First-principles data

As measured, GaN (P63mc) has a = 3.19, c = 5.189 Å (wurtzite, 298 K) and a density of 6.15 g/cm³ (wurtzite, 300 K). GGA-PBE gives wurtzite GaN (P63mc) a unit-cell parameter a of 3.218 Å, a lattice parameter c of 5.243 Å, a ρ_calc of 5.912 g/cc, a ⟨d_NN⟩ of 1.967 Å and an average distance from N to its 4 nearest neighbors of 1.969 Å.
r²SCAN gives a silver-on-germanium substitution in alpha-PbO2-type GeO2 (Pbcn, no. 60) (12.5% Ag substitution) a unit-cell parameter a of 4.357 Å, a cell parameter along the b axis of 5.416 Å, a lattice parameter c of 4.825 Å, an average distance from the dopant site to its 6 nearest neighbors of 2.039 Å and a per-atom volume change ΔV/V_0 of 3.438 %.
GGA-PBE gives aluminum at a substitutional site in diamond cubic Si (Fd-3m, no. 227) (1 out of 32) a unit-cell parameter a of 5.483 Å, an average distance from the dopant site to its 4 nearest neighbors of 2.438 Å and a per-atom volume change ΔV/V_0 of 0.799 %.
GGA-PBEsol gives CoPdNi (P3m1) a unit-cell parameter a of 2.591 Å, a lattice parameter c of 6.194 Å, a ρ_calc of 10.33 g/cc, a ⟨d_NN⟩ of 2.469 Å and a minimum nearest-neighbour distance of 2.408 Å.
When CdV2O6 (C2/m) is measured, a = 9.359, b = 3.568, c = 6.98 Å (crystal structure determination, on the paper's own axes) and the density is 4280 kg/m³. GGA-PBEsol predicts that brannerite CdV2O6 has a unit-cell parameter a of 9.367 Å, a cell parameter along the b axis of 3.535 Å, a lattice parameter c of 6.935 Å, a ρ_calc of 4.885 g/cc, a ⟨d_NN⟩ of 1.778 Å and a β (conventional cell) of 113.3 degrees.
GGA-PBEsol predicts that La substituting for Ba in BaMg2Zn2Si3 (P-4m2) (1 in 4) has a unit-cell parameter a of 4.434 Å, a lattice parameter c of 8.104 Å, an average distance from the dopant site to its 16 nearest neighbors of 3.360 Å and a per-atom volume change ΔV/V_0 of -1.493 %.
r²SCAN+D3(BJ) gives a vanadium-on-hafnium substitution in ordered Hf0.5Zr0.5SSe (P-3m1, no. 164) (1 out of 4) a unit-cell parameter a of 3.663 Å, a lattice parameter c of 11.96 Å, an average distance from the dopant site to its 6 nearest neighbors of 2.458 Å and a per-atom volume change ΔV/V_0 of -2.935 %.
GGA-PBE gives RhCuAl4 (I422, no. 97) a unit-cell parameter a of 6.042 Å and a lattice parameter c of 5.059 Å.
GGA-PBEsol gives GeSi5C6 (P3m1, no. 156) a unit-cell parameter a of 3.104 Å and a lattice parameter c of 15.25 Å.
As measured, VSO5 (P4/n) has a = 6.261, c = 4.101 Å (diffraction). r²SCAN gives alpha-VSO5 (P4/n, no. 85) a unit-cell parameter a of 6.258 Å and a lattice parameter c of 3.992 Å.
Experiment gives InVO4 (Cmcm) a = 5.758, b = 8.53, c = 6.587 Å (powder X-ray diffraction, on the paper's own axes). Experiment gives InVO4 (phase not stated) a density of 4.61 g/cm³ (crystalline phase). GGA-PBEsol gives InVO4 (Cmcm, no. 63) a unit-cell parameter a of 5.745 Å, a cell parameter along the b axis of 8.547 Å, a lattice parameter c of 6.648 Å, a ρ_calc of 4.675 g/cc, a ⟨d_NN⟩ of 1.780 Å and an average distance from V to its 4 nearest neighbors of 1.720 Å.
DFT-LDA predicts that ordered Sc0.875Al0.125N (Cmmm, no. 65) has a unit-cell parameter a of 6.209 Å, a cell parameter along the b axis of 17.57 Å and a lattice parameter c of 3.110 Å.
r²SCAN+D3(BJ) gives Cd2I3Cl (R-3m) a unit-cell parameter a of 8.301 Å and a lattice parameter c of 20.52 Å.
DFT-LDA predicts that a mercury-on-gallium substitution (site 1 of 3) in ordered Ga0.5Al0.5As (P1, no. 1) (1 out of 6) has a unit-cell parameter a of 3.948 Å, a cell parameter along the b axis of 6.586 Å, a lattice parameter c of 10.56 Å, an average distance from the dopant site to its 4 nearest neighbors of 2.560 Å and a per-atom volume change ΔV/V_0 of 1.603 %.
GGA-PBEsol predicts that an yttrium-on-calcium substitution in anhydrite (CaSO4) (25% Y substitution) has a unit-cell parameter a of 7.019 Å, a cell parameter along the b axis of 6.183 Å, a lattice parameter c of 7.034 Å, an average distance from the dopant site to its 8 nearest neighbors of 2.455 Å and a per-atom volume change ΔV/V_0 of 0.807 %.
GGA-PBEsol predicts that BiNb2Ge2Sb (P4mm, no. 99) has a unit-cell parameter a of 3.734 Å, a lattice parameter c of 8.275 Å, a ρ_calc of 9.523 g/cc, a ⟨d_NN⟩ of 2.754 Å and an average distance from Nb to its 9 nearest neighbors of 2.844 Å.
GGA-PBE predicts that Al6P2NAs3 (P31m, no. 157) has a unit-cell parameter a of 6.625 Å and a lattice parameter c of 6.267 Å.
GGA-PBE predicts that a bromine-on-tellurium substitution in ordered Hg0.5Zn0.5Se0.5Te0.5 (Pmm2, no. 25) (1 out of 8) has a unit-cell parameter a of 4.302 Å, a cell parameter along the b axis of 4.396 Å, a lattice parameter c of 6.356 Å, an average distance from the dopant site to its 4 nearest neighbors of 2.964 Å and a per-atom volume change ΔV/V_0 of 0.781 %.
PBE+D3(BJ) predicts that a tellurium-on-iodine substitution (site 2 of 2) in ordered RuBr1.5I1.5 (Amm2, no. 38) (8.33% Te substitution) has a unit-cell parameter a of 6.000 Å, a cell parameter along the b axis of 11.46 Å, a lattice parameter c of 6.640 Å, an average distance from the dopant site to its 2 nearest neighbors of 2.525 Å and a per-atom volume change ΔV/V_0 of -0.577 %.
r²SCAN gives a cerium-on-lanthanum substitution in L12 LaSn3 (1 out of 8) a unit-cell parameter a of 4.789 Å, an average distance from the dopant site to its 12 nearest neighbors of 3.351 Å and a per-atom volume change ΔV/V_0 of -0.800 %.
GGA-PBEsol gives a phosphorus-on-tellurium substitution (site 2 of 6) in a sheet of Bi2InSbTe6 (1 out of 12) a unit-cell parameter a of 4.195 Å, a cell parameter along the b axis of 7.346 Å, a thickness excluding van der Waals radii of 7.471 Å, an average distance from the dopant site to its 3 nearest neighbors of 2.619 Å and a relative variation of the area per atom of -2.355 %.
GGA-PBE predicts that Si substituting for N in ScAlN2 (R-3m) (12.5% Si) has a unit-cell parameter a of 3.261 Å, a lattice parameter c of 14.90 Å, an average distance from the dopant site to its 6 nearest neighbors of 2.452 Å and a per-atom volume change ΔV/V_0 of 14.41 %.
GGA-PBE predicts that In substituting for Pb in tetragonal PbTiO3 (P4mm) (16.7% In) has a unit-cell parameter a of 3.832 Å, a lattice parameter c of 4.764 Å, an average distance from the dopant site to its 4 nearest neighbors of 2.297 Å and a per-atom volume change ΔV/V_0 of -0.346 %.
r²SCAN+D3(BJ) predicts that a selenium-on-sulfur substitution (site 1 of 2) in 3R-WS2 (R3m, no. 160) (1 out of 24) has a unit-cell parameter a of 3.174 Å, a lattice parameter c of 18.65 Å, an average distance from the dopant site to its 3 nearest neighbors of 2.524 Å and a per-atom volume change ΔV/V_0 of 0.704 %.